Calculated properties

formula & symmetry & case & functional & remark & result & experiment \\
\hline
CoSrO$_6$Br & P312 & uniaxial [0001] strain of -0.5% & DD-RSH-CAM & - & calculated E$_g$ (direct) 4.943 eV & - \\
beta-copper(I) iodide & P-3m1 & - & RS-DDH & - & calculated E$_g$ (direct) 3.288 eV & CuI (sphalerite, F-43m): band gap = 2.95 eV (298 K, direct) \\
CaCl2 & Pbcn & - & HSE06 & - & calculated E$_g$ (direct) 6.989 eV & CaCl2 (Pnnm): band gap = 10.5 eV (single crystal, XPS and quantum yield) \\
ZnHg$_3$Se$_3$Te & Pm & - & HISS & - & calculated E$_g$ (direct) 0.662 eV; orientationally averaged effective hole mass (harmonic average) 0.145 m0 & - \\
SnGe$_6$Si & I-4 & biaxial ε$_∥$ = +3%, (001) plane & HSE06 & - & calculated E$_g$ (direct) 0.227 eV; strain energy 17.59 meV per atom; average in-plane stress (tensile positive) 4.069 GPa & - \\
Cd$_4$Zn$_2$SeTe$_5$ & P3m1 & - & HSE06 & - & calculated E$_g$ (direct) 1.352 eV; orientationally averaged effective hole mass (harmonic average) 0.263 m0 & - \\
M'-type lutetium tantalate & - & +2.4% biaxial strain parallel to (100), zero out-of-plane strain & HSE06 & - & calculated E$_g$ (direct) 6.059 eV & - \\
ThCaRb$_2$Se$_4$ & P2/m & - & r2SCAN+D3(BJ)+SOC & - & calculated E$_g$ (direct) 2.308 eV & - \\
Si3Ge2Sn & P3m1 & - & HISS & - & calculated E$_g$ (direct) 0.580 eV & - \\
Sn3GeO8 & P-4m2 & - & WC & - & calculated E$_g$ (direct) 1.664 eV & - \\
Mg3ZnO4 & P4/mmm & -1.5% uniaxial strain along [100] & HSE06 & - & calculated E$_g$ (direct) 5.370 eV & - \\
Zn$_3$Mg$_3$GeS$_8$ & C2/m & - & AM05 & doubtful: the gap is so narrow that the bands may be crossed or inverted & calculated E$_g$ (direct) 0.131 eV & - \\
CaGeF$_4$ & Amm2 & - & HISS & - & calculated E$_g$ (direct) 6.727 eV & - \\
Y$_2$C$_3$N$_6$ & C2/m & biaxial ε$_∥$ = -4.5%, (001) plane & HSE06 & - & calculated E$_g$ (direct) 3.650 eV; strain energy 29.86 meV per atom; average in-plane stress (tensile positive) -8.976 GPa & - \\
4H-tin disulfide & - & biaxial ε$_∥$ = +4.5%, (0001) plane & GW (G0W0@PBE) & - & calculated E$_g$ (direct) 1.554 eV & unstrained SnS2 (CdI2 type (C6), P-3m1): smallest direct gap = 2.88 eV (direct transition, optical absorption) \\
GaPbCsCl$_6$ & P312 & - & HSE06 & - & calculated E$_g$ (direct) 4.785 eV & - \\
MgBaPF & P4/nmm & - & r2SCAN & - & calculated E$_g$ (direct) 2.135 eV & - \\
thiophosphoryl fluoride & Pmn2$_1$ & at 0.5 GPa & LDA & - & calculated E$_g$ (direct) 4.282 eV & - \\
Ba$_5$S$_4$Se & C2/m & - & r2SCAN & - & calculated E$_g$ (direct) 2.632 eV & - \\
gray selenium & - & uniaxial [0001] strain of +2% & HSE06+D3(BJ) & - & calculated E$_g$ (direct) 1.387 eV & unstrained Se (P3221): smallest direct gap = 1.95 eV (at an unstated temperature) \\
ScGa2AlN4 & P2/m & on the lattice of ScIn2AlN4 & LDA & - & calculated E$_g$ (direct) 1.023 eV & - \\
Ti$_2$Ba$_3$O$_7$ & I4/mmm & - & HSE06 & - & calculated E$_g$ (direct) 3.432 eV & - \\
Ge2N2O & Cmc21 & - & r2SCAN+D3(BJ) & - & calculated E$_g$ (direct) 3.619 eV & - \\
chalcopyrite zinc tin arsenide & - & biaxial ε$_∥$ = +1%, (001) plane & GW (G0W0@HSE06) & - & calculated E$_g$ (direct) 0.653 eV & unstrained ZnSnAs2 (I-42d): band gap = 0.67 eV \\
BaHBrCl & Pm & +1% biaxial strain in the (001) plane & HSE06 & - & calculated E$_g$ (direct) 6.245 eV & - \\
Sr$_2$BaSb$_2$ & P-3m1 & - & GW (G0W0@r2SCAN) & - & calculated E$_g$ (direct) 1.808 eV & - \\
GeAsSe & Pnna & biaxial ε$_∥$ = +3%, (001) plane & LDA & - & calculated E$_g$ (direct) 1.153 eV & - \\
GaCd$_2$AgSe$_4$ & I-42m & - & r2SCAN & - & calculated E$_g$ (direct) 0.885 eV & GaCd2AgSe4 (Pmn21): band gap = 1.7 eV (293 K, optical absorption edge) \\
SrH$_4$O$_2$BrCl & Cm & - & HSE06 & - & calculated E$_g$ (direct) 6.169 eV & - \\
In$_3$ScSe$_6$ & R3 & - & HSE06 & - & calculated E$_g$ (direct) 1.370 eV & - \\
barium hexafluoronickelate(IV) & R-3m & uniaxial [1-100] strain of +1% & HSE06 & - & calculated E$_g$ (direct) 3.888 eV & - \\
Ge$_5$Si & Imm2 & - & LDA & - & calculated E$_g$ (direct) 0.387 eV & - \\